Calculated properties

Task: estimate the DFT (PBEsol) result for ordered Mg0.5Cd0.25Zn0.25Se in #8.
Answer: CBM effective mass 0.14 m_0

Q: What does LAK give for TiNb2CN2 in Amm2?
A: The electronic density of states near the Fermi level (within about 0.2 eV) is 0.690 states/eV per atom.

Q: What does r²SCAN+D3(BJ)-ATM give for BaCdBO3F in #174?
A: The lowest optical-branch frequency at the BZ center (negative for an imaginary mode) is 82.75 cm^-1, the mean electronic dielectric constant ε∞ is 2.995, the long-wavelength refractive index n∞ averaged over polarisation directions is 1.731 and the signed birefringence (nε − nω) is -0.058.

Q: What does r2SCAN meta-GGA give for Ni8Li3Cu in P-3m1?
A: The electronic density of states near the Fermi level (within about 0.4 eV) is 0.870 states/eV per atom, the spin polarization near the Fermi level is -65.44 %, the frequency of the highest optical mode at Γ in the computed cell is 564.2 cm^-1, the maximum site-projected spin moment is 0.670 μ_B and the mixing enthalpy with respect to P-3m1 Ni2Cu and P-3m1 Ni2Li is -21.61 meV/atom.

Q: What does DFT-LDA give for CrB-type vanadium monoboride?
A: The electronic density of states near the Fermi level (within about 0.2 eV) is 0.298 states/eV per atom and the mean Fermi velocity ⟨vF⟩ is 4.058 10⁵ m/s.

Q: What does MACE-MPA-0+D3(BJ) (machine-learned potential) give for orthorhombic vanadium(V) oxide in #59 (under biaxial strain of +1.5% in the (100) plane)?
A: The atomic volume is 13.4 Å³ per atom.
Experiment gives unstrained V2O5 (Pmmn) a volume of 12.91 Å³/atom (diffraction).

Q: What does MS1 give for TaZnSi2 in P4/mmm (remark: doubtful)?
A: The mean Fermi velocity ⟨vF⟩ is 5.541 10⁵ m/s.

Q: What does r2SCAN meta-GGA give for antipolar orthorhombic zirconium dioxide?
A: The length of lattice vector a is 5.099 Å, the b is 10.09 Å, the c is 5.270 Å, the D_calc is 6.035 g/cm³, the mean nearest-neighbour distance is 2.086 Å and the mean separation ⟨d⟩ between zirconium and its 7 closest neighbors is 2.163 Å.
Measurements on ZrO2 (Pbca) find a = 10.086, b = 5.261, c = 5.091 Å (powder, time-of-flight neutron diffraction, on the paper's own axes). Measurements on ZrO2 (phase not stated) find a density of 5.89 g/cm³.

Q: What does r²SCAN+D3(BJ) give for Rb2CdF2I2 in I4/mmm?
A: The CBM effective mass is 0.42 m_0.

Q: What does HISS give for the Mo-Zn-Al compound MoZn2Al in #123 ([100], [001] shear strain component = +4.5%)?
A: The lowest optical-branch frequency at the BZ center (negative for an imaginary mode) is 173.2 cm^-1.

Q: What does DFT-LDA give for CuZr2 in C2/m (at 2.5 GPa)?
A: The calculated VBM–CBM gap is 0.00 eV.
As measured, CuZr2 (I4/mmm) at ambient pressure has a band gap of 0 eV (a metal, no gap).

Task: estimate the r2SCAN meta-GGA result for the Sr-Au-Sn compound SrAu2Sn2 in #139 (at the lattice parameters of SrAu2Al2).
Answer: electronic density of states near the Fermi level (within about 0.2 eV) 0.348 states/eV per atom, unscreened plasma energy averaged over polarisation directions 6.436 eV, intraband plasma energy for polarisation parallel to the basal plane 6.974 eV, orientationally averaged ρλ figure of merit 12.30 10⁻¹⁶ Ω m², in-plane ρλ product 10.59 10⁻¹⁶ Ω m² and ρ × λ parallel to the c axis 18.15 10⁻¹⁶ Ω m²

Task: estimate the PBEsol+SOC result for TiMoSi2C4 in P3m1 (at 4 GPa).
Answer: electronic density of states near the Fermi level (within about 0.2 eV) 0.270 states/eV per atom

Q: What does r²SCAN+rVV10 give for ordered GaP0.4As0.6 in #8 (6 GPa)?
A: The calculated min. direct gap is 1.884 eV.
Measurements on GaP0.4As0.6 (alloy, F-43m) at ambient pressure find a band gap of 1.91 eV (300 K).

Task: estimate the DFT (PBEsol) result for Hf2N2O in I4/mmm.
Answer: atomic volume 17.0 Å³ per atom

Task: estimate the DFT (PBEsol) result for the Ba-Pt-In-Sn compound BaPtInSn2 in #44.
Answer: electronic density of states near the Fermi level (within about 0.2 eV) 0.402 states/eV per atom

Q: What does HSE06 hybrid DFT give for iridium indium boride (Ir2In2B) in #71 (4.5 GPa)?
A: The atomic volume is 15.4 Å³ per atom.

Q: What does r2SCAN meta-GGA give for ZrPb2CGe2 in #119?
A: The electronic density of states near the Fermi level (within about 0.2 eV) is 0.345 states/eV per atom.

Q: What does HSE06 hybrid DFT give for HfTiRuN3 in I4mm (on the lattice of HfTiNbN3)?
A: The electronic density of states near the Fermi level (within about 0.2 eV) is 0.176 states/eV per atom.

Q: What does DFT-LDA give for gamma-germanium(IV) nitride in #227 (5 GPa)?
A: The calculated VBM–CBM gap is 2.17 eV.

Q: What does PET-OMat-S (machine-learned potential) give for the Mg-Sc-Cu-Ag compound MgScCuAg3 in #160?
A: The atomic volume is 18.4 Å³ per atom.

Task: estimate the WC result for sodium silver telluride (NaAgTe) in #194 (remark: doubtful: the gap is so narrow that the bands may be inverted).
Answer: mh* (harmonic average over directions) 0.062 m_0

Q: What does DD-r²SCANH give for gold copper gallium oxide (AuCuGa2O4) in #187 (8 GPa)?
A: The calculated VBM–CBM gap is 1.92 eV.

Task: estimate the PET-OMat-S (machine-learned potential) result for ordered Mo0.25W0.75 in #71 (under biaxial strain of +1% in the (010) plane).
Answer: atomic volume 16.3 Å³ per atom

Task: estimate the BEEF-vdW result for SrCaS6 in P-4.
Answer: atomic volume 22.4 Å³ per atom

Task: estimate the DFT (PBEsol) result for YAuSi in P-62m (remark: doubtful).
Answer: room-temperature resistivity 96.8 micro-ohm cm

Q: What does r2SCAN meta-GGA give for AIS in #160?
A: The enthalpy of formation is -0.49 eV/atom.

Task: estimate the HSE06 hybrid DFT result for Cu2ZnSiSSe3 in #8 (under biaxial strain of +0.8% in the (001) plane) (remark: without LO-TO splitting).
Answer: top zone-centre optical mode 468 cm^-1

Task: estimate the optB88-vdW result for Li2Ba2SbBi in #187.
Answer: mh* (harmonic average over directions) 0.172 m_0, GH 24.04 GPa, E_Hill 57.23 GPa, C11 68.39 GPa and C12 12.35 GPa

Task: estimate the r2SCAN meta-GGA result for BaZnO2 in Cmcm (+2% biaxial strain in the (010) plane, other dimensions held) (remark: without LO-TO splitting).
Answer: top zone-centre optical mode 616 cm^-1

Q: What does BLYP give for hexagonal zirconium monoxide?
A: The enthalpy of formation is -2.78 eV/atom.

Task: estimate the r2SCAN meta-GGA result for ordered Sn0.5Ge0.25Si0.25O2 in #12.
Answer: lowest optical-branch frequency at the BZ center (negative for an imaginary mode) 129.3 cm^-1, lattice thermal conductivity (κxx + κyy + κzz)/3 at 300 K 25.60 W/m-K and isotropic average of the lattice thermal conductivity tensor at 300 K in the absence of isotopic disorder 26.45 W/m-K